crystal, symmetry, case, functional, remark, result, experiment
La₂PdSi₃, No. 25, ε_biax = +3% in the (001) plane, TASK, -, density of electronic states g(E) within roughly 0.2 eV on either side of the Fermi level 0.310 states/eV per atom, -
SnGe, Pmna, +1% uniaxial strain along [010], MS-B86bl, -, density of electronic states g(E) within roughly 0.2 eV on either side of the Fermi level 0.090 states/eV per atom, -
B₃P₂Sb, No. 156, ε_biax = +1% in the (0001) plane, r²SCAN, -, a-axis lattice constant 3.417 angstrom; c-axis length 8.303 angstrom; ρ 4.276 g/cm³; mean nearest-neighbour distance 2.000 angstrom; d_min(P–first shell) 1.923 angstrom; longest P bond length in the first coordination shell 2.071 angstrom, -
HfNbAsP, No. 186, -, PET-OMat-S (machine-learned potential), -, Hill shear modulus 77.00 GPa; Young's modulus (Voigt–Reuss–Hill average) 196.6 GPa; elastic stiffness constant C11 216.9 GPa; elastic stiffness constant C12 98.42 GPa; elastic stiffness constant C13 117.4 GPa; elastic stiffness constant C33 224.0 GPa, -
MgCN₂, No. 166, -1% strain applied along the [11-20] axis, DD-r2SCANH, -, calculated lowest direct band-gap energy E_dir 7.288 eV, -
CsCuTe, No. 194, -, r²SCAN, without LO-TO splitting, highest optical phonon frequency at Γ 171 cm-1, -
MgNiIn, I4mm, -, LDA, doubtful: it includes the strain energy of another functional's geometry, ΔEf -0.16 eV/atom, -
YScCu₂Ga₂, No. 164, at a pressure of 6 GPa, vdW-DF3-opt1, -, mean atomic volume 16.3 Å³/atom, -
LuBr₂Cl, No. 1, -, optB88-vdW, doubtful, average electron effective mass 1.64 m_0, -
Ga₂AlAs₃, No. 119, ε_biax = -1% in the (001) plane, PET-OMAD-S (machine-learned potential), -, strain energy 1.410 meV/atom; ⟨σ∥⟩ (tension positive) -1.003 GPa, -
Mo6RuAlC4, P-6m2, -, PBEsol, -, density of electronic states g(E) within roughly 0.4 eV on either side of the Fermi level 0.647 states/eV per atom; Hill shear modulus 130.2 GPa; Young's modulus (Voigt–Reuss–Hill average) 336.5 GPa; elastic stiffness constant C11 453.4 GPa; elastic stiffness constant C12 169.8 GPa; elastic stiffness constant C13 184.4 GPa, -
Ca₃Cd₂, No. 164, -, PBEsol, -, lowest zone-centre optic mode frequency (negative when imaginary) 73.25 cm-1, -
TaV2W2Mo, Amm2, -, GAM, -, mean atomic volume 15.5 Å³/atom, -
Sr₂CaS₃, No. 164, -, PET-OMAD-S (machine-learned potential), -, Hill shear modulus 34.11 GPa; Young's modulus (Voigt–Reuss–Hill average) 84.74 GPa; elastic stiffness constant C11 96.91 GPa; elastic stiffness constant C12 29.77 GPa; elastic stiffness constant C13 37.39 GPa; elastic stiffness constant C33 90.02 GPa, -
CsLi₂Au₃Br₆, No. 12, -, r2SCAN+SOC, -, ΔEf -1.00 eV/atom, -
CdSnBr6, R-3, -, HSE06, -, average electron effective mass 0.38 m_0, -
Ta₃NbGa₂B₂, No. 8, -, PBEsol, -, polycrystalline longitudinal elastic wave velocity vl 5.411 km/s; vt (polycrystal) 3.156 km/s; Debye temperature from elastic wave velocities 425.4 K, -
rock-salt SnSe, -, -1.2% strain applied along the [110] axis, PBEsol, -, lowest zone-centre optic mode frequency (negative when imaginary) 34.90 cm-1, -
ceria (CeO₂), No. 225, -, r²SCAN, without LO-TO splitting, highest optical phonon frequency at Γ 435 cm-1, "highest zone-centre phonon 464 cm⁻¹ (cubic fluorite, ceramic, 300 K, Raman scattering)"
Mo₃S₄Se₂, No. 156, -, rVV10, -, density of electronic states g(E) within roughly 0.2 eV on either side of the Fermi level 0.473 states/eV per atom, -
ZrZnCoAl, No. 216, -, PBEsol, -, bulk modulus 149 GPa, -
Al₂In₂NP₂As, No. 6, -, r²SCAN, -, calculated electronic band gap 0.00 eV, -
Hf₃ZrTi₂Au₃Cu₃, No. 35, -, HISS, -, calculated electronic band gap 0.00 eV, -
ScZrCu6, P4/mmm, -, HSE12, -, calculated electronic band gap 0.00 eV, -